## NiSn₂YZn [No. 119], constrained to the YZnNiGe₂ lattice
DFT-PBEsol results
computed band gap: 0.00 eV

## Ga₃GeMg₆Si₂ [No. 5], (001) plane strained biaxially by -0.8%
PBEsol+D3(BJ) results
computed band gap: 0.00 eV

## orthorhombic SiS2 [Ibam]
DSH results
computed band gap: 4.75 eV

## STeW [No. 164], (0001) plane strained biaxially by +2.4%
B1WC results
computed band gap: 0.83 eV

## Ir₄ScY [No. 216]
DFT-HSE06 results
computed band gap: 0.00 eV

## SSc₄Se₃Te₂ [No. 5], (010) plane strained biaxially by -2%
DFT-HSE06 results
computed band gap: 1.29 eV

## Al₃BiGaN₃ [No. 156]
DFT-HSE06 results
computed band gap: 0.00 eV

## CdK₂O₂ [No. 139]
DFT-HSE06 results
computed band gap: 2.98 eV

## CdHg₂Se₅Zn₂ [No. 160], +3.6% (0001) biaxial strain, out-of-plane dimension fixed
HISS+SOC results
computed band gap: 0.91 eV

## As₃Ga₃InN [No. 38]
DFT-HSE06 results
computed band gap: 0.00 eV

## MgAu2F8 [C2/m], -1.5% biaxial strain in the (001) plane
PBE0 results
computed band gap: 4.49 eV

## AgNTi₂Zr [No. 123]
rev-vdW-DF2 results
computed band gap: 0.00 eV

## Cl₂FOP [No. 14]
DFT (LDA) results
computed band gap: 4.99 eV

## GaZr₃ [No. 223]
DFT (LDA) results
computed band gap: 0.00 eV

## ruthenium diboride [No. 59]
mBEEF results
computed band gap: 0.00 eV
experiment: band gap = 0 eV (a metal, no gap)

## MgCuZn2Se4 [I-42m], on the lattice of MgAgZn2Se4
MS0 results
computed band gap: 0.00 eV